DFT results

Compound  Symmetry  Functional  Volume [A^3/atom]  experiment
Tl2TeBr6  P4/mnc, No. 128  revTPSS  33.9  volume 33.10 Å³/atom (diffraction)